Simulation summary

We ran vdW-DF-cx on a (001)-oriented slab of CuPd₃Ba₃ (about 15 Å thick (on the ordered crystal's own axes)) and found that its work function is 1.72 eV. When Zn4In4Ga3Ge (space group P1) is calculated with SevenNet-l3i5 (machine-learned potential), the volume is 20.8 Å³/atom. When a Br-on-Te substitution in Bi₃Pt₂Te (space group P3̄) (1 in 6) is calculated with PET-MAD-S 1.6 (machine-learned potential), the substitution energy is 0.52 eV. We ran HSE06 on the (100) surface of SrCuGaSi2 (space group I-4m2) (4.3 Å film) (remark: doubtful) and found that its work function is 3.51 eV. We ran HSE06+D3 on a two-dimensional (2D) nanosheet of Ga₃TeSeS (space group Cm) (2 layers) (remark: doubtful) and found that its electron affinity is 3.39 eV. When Rh₄Zr₄Sb₃As (space group P4̄3m) is calculated with PET-MAD-S 1.6 (machine-learned potential), the shear modulus (Hill average) is 60.89 GPa, the Young's modulus (Hill average) is 159.0 GPa, the highest zone-centre vibration of the computed cell is 228.4 cm⁻¹, the energy of mixing from ZrRhSb and ZrRhAs in the F-43m structure is 9.707 meV/atom, the Poisson's ratio (Hill average) is 0.306 and the longitudinal speed of sound in a polycrystal is 5.123 km/s. When a Cd-on-Tl substitution in TlLi₃ (space group Fm3̄m) (1 in 8) is calculated with HISS, the density of states within about 0.4 eV of the Fermi level is 0.328 states/eV per atom. We ran r²SCAN+SOC on Pd₂YGe₂ (space group I4/mmm) and found that its density of states within about 0.2 eV of the Fermi level is 0.480 states/eV per atom. When PtLaGe₃ (100) (space group I4mm) (4.5 Å film) is calculated with TM, the work function is 4.23 eV. When a Cd-on-Ca substitution in RuCaBa₂O₆ (space group Fm3̄m) (1 in 4) is calculated with HSE06 (remark: not the ground state), the net spin moment of the cell is 8 μB and the largest spin moment on one atom is 1.394 μB. When Sn₂Ti₂Sc₂O (100) (space group I4/mmm) (10.3 Å film) is calculated with PBEsol, the work function is 3.70 eV. When the (100) surface of Tc2P3 (space group C2/m) (10.2 Å film) is calculated with vdW-DF2, the work function is 5.38 eV. We ran PBEsol on MnLiNaBr₂Cl₂ (space group Pm) (remark: doubtful) and found that its mean electron mass is 2.07 m_e. We ran HSE06 on a neutral Zr vacancy (3-fold site) in Zr₃C₂S (space group P6₃/mmc) (48-atom cell, from the pure elements) (remark: doubtful: it includes the strain energy of another functional's geometry) and found that its defect formation energy is 5.07 eV. When SrPd4In (space group F-43m) is calculated with r2SCAN, the lattice constant a is 7.674 Å. When Ag₄SiO₄ (001) (space group P4₂/n) (7.0 Å film) is calculated with vdW-DF3-opt2, the electron affinity is 6.07 eV. When Sb substituting for Si (site 5 of 5) in Ru8GeSi7 (space group P4/mmm) (14.3% Sb) is calculated with optB88-vdW, the density of states within about 0.4 eV of the Fermi level is 0.281 states/eV per atom. We ran r2SCAN on a (111)-oriented slab of Pb₃Yb (about 8 Å thick, with Sn for the outermost Pb) and found that its density of states within about 0.2 eV of the Fermi level is 0.785 states/eV per atom. We ran r2SCAN on HgCd₃S₄ (space group Amm2) and found that its mean electron mass is 0.11 m_e. When AlGa₂Ir₃ (110) (space group P4/mmm) (8.5 Å film) is calculated with r²SCAN+SOC (remark: doubtful), the density of states within about 0.2 eV of the Fermi level is 0.407 states/eV per atom. We ran r2SCAN on InYSe₃ (100) (space group P2₁/m) (20.9 Å film) and found that its ionization energy is 5.86 eV. When a neutral Al-on-Co antisite in Hf3RhCo2Al3 (space group P31m) (27-atom cell, from the pure elements) is calculated with PBEsol, the defect formation energy is 0.42 eV. Experimentally, undoped ZnS (2H, P63mc) has a band gap of 3.91 eV (2 K, gap at Gamma). When a neutral native Zn interstitial in 2H-ZnS (36-atom cell) is calculated with r2SCAN, the theoretical widest gap near the Fermi level is 1.634 eV and the theoretical gap between filled and empty levels is 1.081 eV. We ran PBEsol on Au substituting for Co (6-fold site) in Hf4Co7Si6 (space group Im-3m) (1 in 14) and found that its density of states within about 0.4 eV of the Fermi level is 0.572 states/eV per atom. We ran HSE06 on Mo₃Nb₂Ti (space group P4/mmm) and found that its density of states within about 0.4 eV of the Fermi level is 0.915 states/eV per atom. When a neutral In-on-As antisite defect in Ga₂InN₂As (space group P3m1) (24-atom cell) is calculated with LDA, the density of states within about 0.4 eV of the Fermi level is 0.088 states/eV per atom. When a (010) film of MgCoGa2 (about 7 Å thick (on the ordered crystal's own axes), with Sn for the outermost Ga) is calculated with TM, the work function is 4.59 eV. When Ga₄Rh₃ (space group R3̄m) is calculated with mBEEF, the density of states within about 0.4 eV of the Fermi level is 0.423 states/eV per atom. We ran HSE06 on In₆Au₅CuCo₃ (space group Cm) (far pair) (remark: doubtful) and found that its net spin moment of the cell is 12.14 μB. As measured, AuRbBr4 (P21/c) has a volume of 33.87 Å³/atom (diffraction). We ran PET-MAD-S 1.6 (machine-learned potential) on AuRbBr₄ (space group P2₁/c) and found that its volume is 34.4 Å³/atom. When a Ta-on-Nb substitution in InPt₆Nb (space group P4/mmm) (1 in 4) is calculated with GAM (remark: doubtful: it includes the strain energy of another functional's geometry), the substitution energy is -0.25 eV. When a neutral H vacancy (site 4 of 5) in Engel's salt (KMgH₉C₂O₁₀) (46-atom cell) is calculated with PBEsol, the net spin moment of the cell is 1 μB and the largest spin moment on one atom is 0.285 μB.